DFT results

At the rev-vdW-DF2 level, orthorhombic AlB2As3 [No. 63] shows a formation energy from the elements of 0.4 eV atom⁻¹.

At the SevenNet-l3i5+D3(BJ) (machine-learned potential) level, trigonal InGa3Se3S [No. 156] shows a formation energy from the elements of -0.5 eV atom⁻¹.

According to PBEsol+D3, In2GaAl2N5 [R3m] (remark: doubtful: it includes the strain energy of another functional's geometry) has a formation energy from the elements of -0.8 eV atom⁻¹.

Experimentally, YTaO4 (M' monoclinic, P2/c) has a formation enthalpy of -2067 kJ/mol (powder, 298 K, oxide melt solution calorimetry with literature oxide enthalpies). At the r²SCAN level, orthorhombic YTaO4 (yttrium tantalum oxide) [No. 31] shows a formation energy from the elements of -3.3 eV atom⁻¹.

At the r²SCAN+rVV10 level, orthorhombic ordered WSe0.5Te1.5 [No. 44] (Imm2 ordering, 36% unlike pairs) (remark: doubtful: it includes the strain energy of another functional's geometry) shows a formation energy from the elements of -0.2 eV atom⁻¹.

According to r²SCAN, Mg2Co3Ni3C2 [P-4m2] has a formation energy from the elements of 0.0 eV atom⁻¹.

At the optB88-vdW level, monoclinic GaBiTe4 (gallium bismuth telluride) [No. 10] (remark: doubtful: it includes the strain energy of another functional's geometry) shows a formation energy from the elements of 0.0 eV atom⁻¹.

At the GGA-PBEsol level, hexagonal HfFeB (hafnium iron boride) [No. 189] shows a formation energy from the elements of -0.7 eV atom⁻¹.

At the PBE+U level, orthorhombic Gd-Ir-Pb compound Gd2Ir3Pb5 [No. 36] shows a formation energy from the elements of -0.2 eV atom⁻¹.

According to r²SCAN, orthorhombic Mn-Fe-Ni compound MnFe2Ni9 [No. 65] (remark: doubtful: it includes the strain energy of another functional's geometry) has a formation energy from the elements of -0.2 eV atom⁻¹.

According to r²SCAN+rVV10, tetragonal MgAl2HfO6 (magnesium aluminum hafnium oxide) [No. 123] has a formation energy from the elements of -3.0 eV atom⁻¹.

According to BLYP, orthorhombic ordered Zr0.5Ti0.5Si [No. 65] (remark: doubtful: it relaxed to a cell whose proportions differ from the given one's by over 8%) has a formation energy from the elements of -0.3 eV atom⁻¹.

According to PET-MAD-S 1.6 (machine-learned potential), monoclinic Ga6AsSb5 [No. 8] has a formation energy from the elements of -0.3 eV atom⁻¹.

At the SevenNet-0 (machine-learned potential) level, rhombohedral Mg2TiSiO6 [No. 146] shows a formation energy from the elements of -2.8 eV atom⁻¹.

According to GGA-PBEsol, rhombohedral ordered CoGa0.6Al0.4 [No. 166] (remark: doubtful: it includes the strain energy of another functional's geometry) has a formation energy from the elements of -0.5 eV atom⁻¹.

Experiment gives SnSe2 (P-3m1) a formation enthalpy of -124.7 kJ/mol (298 K). At the PBE+D3(BJ) level, SnSe2 [Pa-3] shows a formation energy from the elements of -0.2 eV atom⁻¹.

At the LAK level, orthorhombic KLaZr2O6 (potassium lanthanum zirconium oxide) [No. 38] (remark: doubtful: it includes the strain energy of another functional's geometry) shows a formation energy from the elements of -3.6 eV atom⁻¹.

At the PET-MAD-S 1.6 (machine-learned potential) level, trigonal ordered Sc0.5Al0.5N [No. 156] shows a formation energy from the elements of -1.8 eV atom⁻¹.

According to GGA-PBE, an atomically thin sheet of VMoSe4 (vanadium molybdenum selenide) has a formation energy from the elements of -0.7 eV atom⁻¹.

At the r²SCAN level, monoclinic Zr-Ta-Co compound Zr2TaCo3 [No. 8] (remark: doubtful: it includes the strain energy of another functional's geometry) shows a formation energy from the elements of 0.0 eV atom⁻¹.

At the r²SCAN level, trigonal ordered Ge0.875Sn0.125 [No. 156] (remark: doubtful: it includes the strain energy of another functional's geometry) shows a formation energy from the elements of 0.0 eV atom⁻¹.

At the GGA-PBEsol level, cubic ordered Si0.375Ge0.625 [No. 215] shows a formation energy from the elements of 0.0 eV atom⁻¹.

According to GGA-PBEsol, rhombohedral Pb2ZrSnO6 (lead zirconium tin oxide) [No. 160] has a formation energy from the elements of -2.0 eV atom⁻¹.

At the GGA-PBE level, tetragonal Mn-Fe-Ni compound MnFeNi6 [No. 123] (remark: doubtful: it includes the strain energy of another functional's geometry) shows a formation energy from the elements of -0.1 eV atom⁻¹.

At the DFT-LDA level, orthorhombic AuGaH4 (gold gallium hydride) [No. 65] (remark: doubtful: it includes the strain energy of another functional's geometry) shows a formation energy from the elements of 0.2 eV atom⁻¹.

According to GGA-PBEsol, orthorhombic Ta-Nb-Ru-Co compound TaNbRu2Co2 [No. 44] has a formation energy from the elements of -0.1 eV atom⁻¹.

At the PET-OMat-S+D3(BJ) (machine-learned potential) level, InGa4AlN6 [R3] shows a formation energy from the elements of -0.7 eV atom⁻¹.

At the GGA-PBEsol level, Hf3ZrTi4Si8 [Pm] shows a formation energy from the elements of -0.9 eV atom⁻¹.

At the GGA-PBEsol level, tetragonal GeZr4O10 [No. 139] shows a formation energy from the elements of -3.0 eV atom⁻¹.

At the GGA-PBE level, orthorhombic SmCr2GeC [No. 63] shows a formation energy from the elements of -0.3 eV atom⁻¹.

According to PET-OMat-S (machine-learned potential), orthorhombic Ca3NAs has a formation energy from the elements of -1.1 eV atom⁻¹.

At the MACE-MPA-0 (machine-learned potential) level, hexagonal Mg-Al compound MgAl [No. 187] shows a formation energy from the elements of 0.0 eV atom⁻¹.